{"formula": "ZnInAsSe", "sg": "R3m", "xc": "HSE06+D3", "formation energy [eV/atom]": -0.51}
{"formula": "La6CoPb2", "sg": "Fm-3m", "xc": "r2SCAN", "formation energy [eV/atom]": -0.47}
{"formula": "Na2MnO3", "sg": "C2/m", "xc": "r2SCAN+U", "formation energy [eV/atom]": -1.94}
{"formula": "Hf₄C₂N", "sg": "C2/m, #12", "xc": "r2SCAN", "formation energy [eV/atom]": -1.16}
{"formula": "spinel CuZr₂S₄", "xc": "r2SCAN", "formation energy [eV/atom]": -1.55}
{"formula": "Li₄Fe₂Si₃O₁₀", "sg": "C2/c, #15", "xc": "r2SCAN+U", "formation energy [eV/atom]": -2.57}
{"formula": "Mg₂Al₂TeSe₄", "sg": "P3̄m1, #164", "xc": "rev-vdW-DF2", "formation energy [eV/atom]": -0.94}
{"formula": "SrCaSn", "sg": "Pnma, #62", "xc": "HSE06", "formation energy [eV/atom]": -0.75}
{"formula": "sodium alanate (NaAlH₄)", "sg": "I4₁/a, #88", "xc": "optB86b-vdW", "formation energy [eV/atom]": -0.20, "experiment": "formation enthalpy -115.5 kJ/mol (298 K)"}
{"formula": "Ta4MoFe", "sg": "P4/mmm", "xc": "r2SCAN", "formation energy [eV/atom]": -0.10}
{"formula": "La2ZnTiO6", "sg": "P21/c", "xc": "HSE06", "formation energy [eV/atom]": -3.12}
{"formula": "ZnGeAsP", "sg": "I2₁2₁2₁, #24", "xc": "HSE06+D3", "formation energy [eV/atom]": -0.21}
{"formula": "Er₃Co₂Ge₄", "sg": "C2/m, #12", "xc": "r2SCAN", "formation energy [eV/atom]": -0.73}
{"formula": "Ta₄Nb₂C₅", "sg": "C2/m, #12", "xc": "r2SCAN", "formation energy [eV/atom]": -0.70}
{"formula": "calcium manganite (CaMnO₃)", "sg": "Pnma, #62", "xc": "r2SCAN", "formation energy [eV/atom]": -2.62, "experiment": "formation enthalpy -1238 kJ/mol (powder)"}
{"formula": "discandium carbide (Sc₂C)", "sg": "P3̄m1, #164", "xc": "r2SCAN", "formation energy [eV/atom]": -0.55}
{"formula": "Sr₃Al₂N₄", "sg": "Pnna, #52", "xc": "r2SCAN", "formation energy [eV/atom]": -1.21}
{"formula": "Ti₃Cu₂", "sg": "I4/mmm, #139", "xc": "r2SCAN", "formation energy [eV/atom]": -0.07}
{"formula": "holmium aluminate (HoAlO₃)", "sg": "Pnma, #62", "xc": "r2SCAN", "formation energy [eV/atom]": -3.68}
{"formula": "Zr₆C₂N", "sg": "P4₂/mnm, #136", "xc": "r2SCAN", "formation energy [eV/atom]": -0.92}
{"formula": "Cu₂ZnSnSe₂S₂", "sg": "Fmm2, #42", "xc": "r2SCAN", "formation energy [eV/atom]": -0.52}
{"formula": "ditantalum silicide (Ta₂Si)", "sg": "Pnma, #62", "xc": "r2SCAN", "formation energy [eV/atom]": -0.58, "experiment": "Ta2Si (I4/mcm): formation enthalpy -127 kJ/mol (298 K)"}
{"formula": "Sc₃SeS₂", "sg": "Immm, #71", "xc": "PBEsol", "formation energy [eV/atom]": -1.89}
{"formula": "ordered CdSe₀.₈S₀.₂", "sg": "R3m, #160", "xc": "r2SCAN+rVV10", "formation energy [eV/atom]": -0.73}
{"formula": "Hf(SeO₄)₂", "sg": "Pnma, #62", "xc": "r2SCAN", "formation energy [eV/atom]": -1.45}
{"formula": "Li2Pd3Pt", "sg": "C2/m", "xc": "r2SCAN", "formation energy [eV/atom]": -0.37}
{"formula": "HoWB4", "sg": "Pbam", "xc": "r2SCAN", "formation energy [eV/atom]": -0.66}
{"formula": "YRhO₃", "sg": "Pnma, #62", "xc": "r2SCAN", "formation energy [eV/atom]": -2.44}
{"formula": "TaCrB₄", "sg": "P6/mmm, #191", "xc": "r2SCAN", "formation energy [eV/atom]": -0.56}
{"formula": "Al5Sb3Te3", "sg": "Pmm2", "xc": "r2SCAN+rVV10", "formation energy [eV/atom]": -0.36}
{"formula": "CePtGa", "sg": "Pnma, #62", "xc": "r2SCAN+rVV10", "formation energy [eV/atom]": -1.08}
{"formula": "Bi₃AlS₆", "sg": "Cmc2₁, #36", "xc": "r2SCAN+rVV10", "formation energy [eV/atom]": -0.62}